Within r²SCAN, monoclinic YScAu2O6 (P2/m) (remark: doubtful) is found to have a ⟨ε_∞⟩ of 6.627 and an orientationally averaged refractive index in the long-wavelength limit of 2.574. Within r²SCAN, orthorhombic Ga2AlBP4 (Amm2) (-4.5% strain along [010], no Poisson relaxation) (remark: doubtful) is found to have a ⟨ε_∞⟩ of 9.267 and an orientationally averaged refractive index in the long-wavelength limit of 3.044. SrAl2O4 (C2) (+0.75% biaxial strain in the (010) plane) was studied in r2SCAN+D4, where its ⟨ε_∞⟩ equals 2.747 and its orientationally averaged refractive index in the long-wavelength limit equals 1.657. When unstrained SrAl2O4 (P21) is measured, the refractive index is 1.663 (at 589 nm, greatest principal value). triclinic Sb3AsNb4O16 (P1) was studied in r2SCAN+D3(BJ), where its ⟨ε_∞⟩ equals 5.130 and its orientationally averaged refractive index in the long-wavelength limit equals 2.265. Within PBEsol, tetragonal BaCu2S2 (I41/amd) (ε_biax = -3% in the (001) plane) (remark: doubtful) is found to have a ⟨ε_∞⟩ of 6.555 and an orientationally averaged refractive index in the long-wavelength limit of 2.560. orthorhombic ordered GaAs0.8P0.2 (Imm2) was studied in PBEsol (remark: doubtful), where its ⟨ε_∞⟩ equals 13.22 and its orientationally averaged refractive index in the long-wavelength limit equals 3.635. monoclinic BeCdSeTe (Cc) was studied in PBEsol, where its ⟨ε_∞⟩ equals 7.794 and its orientationally averaged refractive index in the long-wavelength limit equals 2.792. rhombohedral K3RbBeP2 (R3m) was studied in r²SCAN, where its ⟨ε_∞⟩ equals 4.007 and its orientationally averaged refractive index in the long-wavelength limit equals 2.002. Within r²SCAN, orthorhombic SnSi2O6 (Ima2) is found to have a ⟨ε_∞⟩ of 2.575 and an orientationally averaged refractive index in the long-wavelength limit of 1.605. Within r²SCAN, tetragonal Cs2Na2OI2 (I4/mmm) is found to have a ⟨ε_∞⟩ of 3.117, an orientationally averaged refractive index in the long-wavelength limit of 1.766 and an extraordinary minus ordinary refractive index of 0.067. Mg2SnGeN4 (Pmn21) (-1.5% uniaxial strain along [100], other dimensions held) was studied in r2SCAN+D3(BJ)-ATM, where its ⟨ε_∞⟩ equals 5.057 and its orientationally averaged refractive index in the long-wavelength limit equals 2.249. Within GAM, CaZn2SO6 (R-3) is found to have a ⟨ε_∞⟩ of 3.517, an orientationally averaged refractive index in the long-wavelength limit of 1.875 and an extraordinary minus ordinary refractive index of -0.136. trigonal silver dicyanamide (P3121) ([0001], [11-20] shear strain component = +6.75%) was studied in r2SCAN+D4, where its ⟨ε_∞⟩ equals 3.621 and its orientationally averaged refractive index in the long-wavelength limit equals 1.903. Sr2Lu2Cu2Se3S3 (Cm) (-1.5% uniaxial strain along [010]) was studied in PBEsol (remark: doubtful), where its ⟨ε_∞⟩ equals 7.540 and its orientationally averaged refractive index in the long-wavelength limit equals 2.746. Within PBEsol, orthorhombic cadmium gallate (CdGa2O4) (Imma) (remark: doubtful) is found to have a ⟨ε_∞⟩ of 4.944 and an orientationally averaged refractive index in the long-wavelength limit of 2.224. Within r²SCAN, K2AsBr5 (C2) is found to have a ⟨ε_∞⟩ of 2.894 and an orientationally averaged refractive index in the long-wavelength limit of 1.701. Within r2SCAN+D3(BJ), rhombohedral Sc3GaO6 (R-3) is found to have a ⟨ε_∞⟩ of 4.176, an orientationally averaged refractive index in the long-wavelength limit of 2.043 and an extraordinary minus ordinary refractive index of -0.015. Within PBEsol, hexagonal RbBrF2 (P63/mmc) is found to have a ⟨ε_∞⟩ of 2.176, an orientationally averaged refractive index in the long-wavelength limit of 1.475 and an extraordinary minus ordinary refractive index of 0.196. Within r2SCAN+D3(BJ), double perovskite Sr2AlTaO6 (Fm-3m) is found to have a ⟨ε_∞⟩ of 4.019, an orientationally averaged refractive index in the long-wavelength limit of 2.005 and an extraordinary minus ordinary refractive index of 0.000. Within r²SCAN, ZnO (P3m1) (remark: doubtful) is found to have a ⟨ε_∞⟩ of 4.444 and an orientationally averaged refractive index in the long-wavelength limit of 2.108. As measured, ZnO (P63mc) has an electronic permittivity of 3.7 (optical frequencies). As measured, ZnO (wurtzite, P63mc) has a refractive index of 2.029 (300 K, one of two principal indices). Within r²SCAN, orthorhombic CsRbK2Zn2O4 (Amm2) is found to have a ⟨ε_∞⟩ of 2.828 and an orientationally averaged refractive index in the long-wavelength limit of 1.682. orthorhombic ordered CdSe0.25S0.75 (Amm2) was studied in GAM (remark: doubtful), where its ⟨ε_∞⟩ equals 5.664 and its orientationally averaged refractive index in the long-wavelength limit equals 2.380. As measured, CdSe0.25S0.75 (alloy, P63mc) has a refractive index of 2.32 (film, transmission). Cd2MgS2Te (Imm2) was studied in PBEsol (remark: doubtful), where its ⟨ε_∞⟩ equals 6.319, its average κ_L at 300 K equals 5.242 W/(m K), its direction-averaged lattice contribution to the thermal conductivity at 300 K with every element isotopically pure equals 5.376 W/(m K) and its orientationally averaged refractive index in the long-wavelength limit equals 2.514. Within r²SCAN, rhombohedral LiIrSe2 (R-3m) (ε_biax = -1.5% in the (11-20) plane) (remark: doubtful) is found to have a ⟨ε_∞⟩ of 11.46 and an orientationally averaged refractive index in the long-wavelength limit of 3.385. Within PBEsol, orthorhombic CaSnS3 (Pnma) (remark: doubtful) is found to have a ⟨ε_∞⟩ of 9.752 and an orientationally averaged refractive index in the long-wavelength limit of 3.123. Within PBEsol, chalcopyrite magnesium silicon phosphide (+2% strain along [110], no Poisson relaxation) (remark: doubtful) is found to have a ⟨ε_∞⟩ of 8.941 and an orientationally averaged refractive index in the long-wavelength limit of 2.990. Measurements on unstrained MgSiP2 (I-42d) find an electronic permittivity of 7.423 (single crystal, in the basal plane, ellipsometry). Within PBEsol, ZnGa2STe2Se (P1) (-1.6% biaxial strain in the (100) plane) (remark: doubtful) is found to have a ⟨ε_∞⟩ of 9.326 and an orientationally averaged refractive index in the long-wavelength limit of 3.054. Within r²SCAN, BaCaW2S8 (I-4) is found to have a ⟨ε_∞⟩ of 5.630 and an orientationally averaged refractive index in the long-wavelength limit of 2.373. rhombohedral ZnPbF6 (R-3) was studied in LDA, where its ⟨ε_∞⟩ equals 2.905 and its orientationally averaged refractive index in the long-wavelength limit equals 1.704. Within LDA, cubic Ca4H5F3 (P-43m) is found to have a ⟨ε_∞⟩ of 3.352, an orientationally averaged refractive index in the long-wavelength limit of 1.831 and an extraordinary minus ordinary refractive index of 0.000. Within r2SCAN+D3(BJ)-ATM, monoclinic KGeTaO5 (C2/c) is found to have a ⟨ε_∞⟩ of 3.759 and an orientationally averaged refractive index in the long-wavelength limit of 1.939. rhombohedral Sr2AsBr (R-3m) (+3.6% equibiaxial strain in (0001), other strain components zero) was studied in PBEsol (remark: doubtful), where its ⟨ε_∞⟩ equals 5.814 and its orientationally averaged refractive index in the long-wavelength limit equals 2.411.